(01-12) Ni2Cu3K2F15 surface (R-3m) | r2SCAN+U (remark: may be polar) | surface energy γ: 0.65 J/m²
Nb2S3 (P21/m) | r2SCAN+rVV10 | magnetic moment: 0.00 Bohr magnetons per atom
Cu3V2O8 (copper(II) orthovanadate) (P21/c) | r2SCAN+U | theoretical density: 4.68 g/cm³ | decomposition energy (negative if stable): -3 meV atom⁻¹ [measured: Cu3V2O8 (mcbirneyite, P-1): density 4.5 g/cm³ (calculated from X-ray cell)]
ScZn2LiS4 (Pmn21) | r2SCAN+rVV10 | theoretical density: 3.10 g/cm³ | decomposition energy (negative if stable): 136 meV atom⁻¹ | energy of cohesion: 4.06 eV/atom
(01-14) TaHf2C2N surface (P-3m1) | r2SCAN | work function φ: 2.87 eV
(110) WTaCa2O6 surface (P21/c) | r2SCAN (remark: may be polar) | surface energy γ: 1.48 J/m²
Ta2FeTe6 (C2/m) | r2SCAN+rVV10 | V/N: 28.0 Å³/atom
MgMoN2 (R3m) | HSE06 | calculated VBM–CBM gap: 1.36 eV
ScAg2YO4 (P21/m) | r2SCAN | magnetic moment: 0.00 Bohr magnetons per atom
BaTe (barium telluride) (Cmcm) | HSE06 | calculated VBM–CBM gap: 1.98 eV
NiS2 (P21/c) | r2SCAN+rVV10 | V/N: 16.5 Å³/atom [measured: NiS2 (Pa-3): volume 15.24 Å³/atom (135 K, diffraction)]
CaHfB6H24 (Fm-3) | r2SCANh | V/N: 9.9 Å³/atom
CdK4Cs2P2Te (R-3m) | HSE06, on r2SCAN's cells | dE_g/dP (HSE06): 154 meV per GPa | HSE06 band gap volume deformation potential: -2.25 eV
Li7O2 (P21/m) | r2SCAN | V/N: 13.5 Å³/atom
Al2MoSe4 (P63/mmc) | r2SCAN+rVV10 | E_form: -0.64 eV/atom
BiMnRhSe4 (P21/m) | r2SCAN+rVV10 | magnetic moment: 0.00 Bohr magnetons per atom